| Formula | Space group | Case | Method | Remark | Result | observed |
|---|---|---|---|---|---|---|
| tetragonal Ta₆CuAu | P4/mmm, no. 123 | - | PET-OMAD-S (machine-learned potential) | - | elastic tensor component C44 67.82 GPa; Poisson's ratio (Hill) 0.381 | - |
| tetragonal Np₂Pt₂Tl | P4/mbm, no. 127 | - | DFT-LDA | not the ground state | mean density of states in a window of roughly ±0.2 eV centred on E_F 3.363 states/eV per atom; spin polarization near the Fermi level 81.09 %; maximum local spin moment 3.226 Bohr magnetons | - |
| α-TeO₂ | - | - | HSE | - | volume per atom 15.1 A^3/atom | volume 14.70 Å³/atom (diffraction) |
| Ca3Mo2O7 | I4/mmm | - | r²SCAN | - | volumetric mass density 4.659 g cm⁻³; average nearest-neighbor distance 2.072 Å; lattice parameter a 3.924 Å; unit-cell edge length c 19.63 Å; mean distance between the molybdenum site and the 6 closest atoms 1.968 Å | - |
| orthorhombic SnC | Imm2, no. 44 | - | HSE | - | calculated band gap 0.00 eV | - |
| NiAs-type TiTe | - | at 3 GPa | optB86b-vdW | - | volume per atom 20.3 A^3/atom | TiTe (P63/mmc) at ambient pressure: volume 20.34 Å³/atom (diffraction) |
| CrSn2 | P6222 | +1.5% biaxial strain in the (0001) plane | optB88-vdW | - | mean density of states in a window of roughly ±0.2 eV centred on E_F 0.718 states/eV per atom; spin polarization near the Fermi level 7.28 %; maximum local spin moment 2.709 Bohr magnetons | - |
| MnFe2Si | Fm-3m | +2% biaxial strain in the (001) plane, other dimensions held | DFT-LDA | - | magnetic moment per atom 0.75 Bohr magnetons per atom | unstrained MnFe2Si (Fm-3m): saturation moment per atom 0.4625 μB (2 K, spontaneous magnetization) |
| tetragonal VRh₈ | I4/mmm, no. 139 | at 9 GPa | HSE | doubtful: the average over energy may be far from the value at the Fermi level itself, and can even change the other way | mean density of states in a window of roughly ±0.2 eV centred on E_F 0.656 states/eV per atom | - |
| cubic Ca₆Cd₂N | Fm3̄m, no. 225 | +0.5% biaxial strain in the (111) plane | MACE-MPA-0 (machine-learned potential) | - | volume per atom 29.1 A^3/atom | - |
| rhombohedral ScHf₂Ru₉ | R3̄m, no. 166 | - | OFR2 | - | mean density of states in a window of roughly ±0.4 eV centred on E_F 1.182 states/eV per atom | - |
| Ca3BeN2O | P4/mmm | - | MACE-MPA-0 (machine-learned potential) | - | arithmetic mean of the Voigt and Reuss shear moduli 54.06 GPa; Young's modulus (Voigt–Reuss–Hill average) 136.4 GPa; elastic tensor component C11 184.3 GPa; elastic tensor component C12 48.22 GPa; elastic tensor component C13 43.83 GPa; elastic tensor component C33 218.7 GPa | - |
| cubic HfFeCd₄ | F4̄3m, no. 216 | - | BLYP | not the ground state; doubtful: it includes the strain energy of another functional's geometry | formation energy per atom 0.53 eV/atom | - |
| Rh2O3(II)-type Fe2O3 | Pbcn | -2.25% biaxial strain in the (100) plane, other dimensions held | PBEsol+DMFT | - | maximum long-time d-shell magnetic moment in the paramagnetic phase 4.696 Bohr magnetons; maximum short-time (τ = 0) d-shell moment 4.723 Bohr magnetons | - |
| hexagonal MoO₃ | P6/mmm, no. 191 | - | SCAN+rVV10 | - | formation energy per atom -1.78 eV/atom | MoO3 (orthorhombic MoO3 type, Pnma): formation enthalpy -180.3 kcal/mol (298 K) |
| Ta₂AlC MAX phase | P6₃/mmc, no. 194 | - | r²SCAN | - | lattice parameter a 3.075 Å; unit-cell edge length c 13.93 Å; volumetric mass density 11.67 g cm⁻³; average nearest-neighbor distance 2.344 Å; shortest bond length from C to its first coordination sphere 2.177 Å; longest C bond length in the first coordination shell 2.177 Å | a = 3.07, c = 13.8 Å (MAX phase), density 11.46 g/cm³ |
| hexagonal Ba₅Ga₅Sn | P6̄m2, no. 187 | +1.2% biaxial strain in the (0001) plane | r²SCAN | - | (0001) out-of-plane strain -0.806 % | - |
| CaLaGdCu6 | P63/mmc | - | HISS | - | calculated band gap 0.00 eV | - |
| tetragonal Zr₂MoSi₂ | P4/mbm, no. 127 | - | r²SCAN | - | lattice parameter a 6.714 Å; unit-cell edge length c 3.799 Å; volumetric mass density 6.489 g cm⁻³; average nearest-neighbor distance 2.564 Å; shortest bond length from Si to its first coordination sphere 2.417 Å; longest Si bond length in the first coordination shell 2.798 Å | - |
| monoclinic C₃H₆N₂S | P2₁/c, no. 14 | at 1 GPa | PET-OMAD-S+D3(BJ) (machine-learned potential) | - | volume per atom 8.2 A^3/atom | C3H6N2S (P21/c) at ambient pressure: volume 9.55 Å³/atom (120 K, diffraction) |
| Ca2Al2O5 | Ima2 | at 4 GPa | HSE | - | volume per atom 11.0 A^3/atom | - |
| monoclinic GdBiSO₂ | Cm, no. 8 | - | SCAN0 | - | magnetic moment per atom 1.40 Bohr magnetons per atom | - |
| PtCo3Al4 | P4/mmm | - | GGA-PBEsol | - | calculated band gap 0.00 eV | - |
| GaInPAs | Pmm2 | - | HSE | - | calculated band gap 1.14 eV | - |
| CS2 | P42/mnm | at 1.5 GPa | rev-vdW-DF2 | doubtful | direction-averaged hole mass m_h (harmonic mean) 0.783 m_e | - |
| orthorhombic SnCd₃Se₄ | Fmmm, no. 69 | - | r²SCAN | - | mean density of states in a window of roughly ±0.4 eV centred on E_F 0.135 states/eV per atom | - |
| tetragonal Ca₂CdH₆ | I4/mmm, no. 139 | - | SCAN+rVV10 | - | formation energy per atom -0.33 eV/atom | - |
| SnMoS4 | - | sheet | HSEsol | - | IP 6.02 eV | - |
| tetragonal ZnCoS₂ | P4̄m2, no. 115 | - | r2SCAN+rVV10 | - | magnetic moment per atom 0.00 Bohr magnetons per atom | - |
| orthorhombic ordered W₃Te₀.₅S₁.₅ | Amm2, no. 38 | - | mBEEF | doubtful: it includes the strain energy of another functional's geometry | formation energy per atom 0.16 eV/atom | - |
| tetragonal CrAg₃ | I4/mmm, no. 139 | - | r²SCAN | - | mean density of states in a window of roughly ±0.4 eV centred on E_F 0.287 states/eV per atom; arithmetic mean of the Voigt and Reuss shear moduli 35.59 GPa; Young's modulus (Voigt–Reuss–Hill average) 95.31 GPa; maximum local spin moment 4.077 Bohr magnetons; Poisson's ratio (Hill) 0.339; longitudinal wave speed c_L in a polycrystal 3.996 km/s | - |
| tetragonal Ca₇Sb₃O₂ | I4/mmm, no. 139 | - | r²SCAN | - | volumetric mass density 3.871 g cm⁻³; average nearest-neighbor distance 2.665 Å; lattice parameter a 4.698 Å; unit-cell edge length c 26.35 Å; avg. 1NN shell distance (Sb site) 3.330 Å | - |